DFT (r2SCAN) run on PdAuSn2 (#164) finished: calculated energy band gap = 0.00 eV
DFT (r2SCAN) run on HfCoGa (P-62m), no spin finished: calculated energy band gap = 0.00 eV
hybrid DFT (HSE06) run on BaAuTeF (#64) finished: calculated energy band gap = 1.75 eV
hybrid DFT (HSE06) run on SiP (silicon monophosphide) (#12) finished: calculated energy band gap = 1.62 eV [measured: SiP (Cmc21): band gap = 1.71 eV]
DFT (r2SCAN) run on KScS2 (R-3m) finished: calculated energy band gap = 2.14 eV
hybrid DFT (HSE06) run on LiSbO3 (lithium metaantimonate) (#70) finished: calculated energy band gap = 4.64 eV
hybrid DFT (HSE06) run on Mg2VNi3Sb3 (#44) finished: calculated energy band gap = 0.47 eV
hybrid DFT (HSE06) run on RbNaTe2 (P63/mmc) finished: calculated energy band gap = 1.10 eV
DD-r2SCANH with spin-orbit coupling run on α-tungstia (#129) finished: calculated energy band gap = 2.08 eV [measured: WO3 (P21/c): band gap = 2.7 eV (n-type)]
hybrid DFT (HSE06) run on LuSeCl (#59) finished: calculated energy band gap = 3.06 eV
PBE0 run on NaSm(CO3)2 (#26) (remark: 4f levels left out) finished: calculated energy band gap = 7.40 eV
DFT (r2SCAN) run on KAl(SO4)2 (anhydrous potassium alum) (#147) finished: calculated energy band gap = 6.90 eV